DFT results

δ-WN (P-6m2) by the RPA on the bulk modulus (on r²SCAN's orbitals) → bulk modulus by the RPA 396 GPa [measured: bulk modulus = 342 GPa (powder, hydrostatic volume compression)]
WPt$_{3}$ (#139) by the RPA on the bulk modulus (on r²SCAN's orbitals) → bulk modulus by the RPA 307 GPa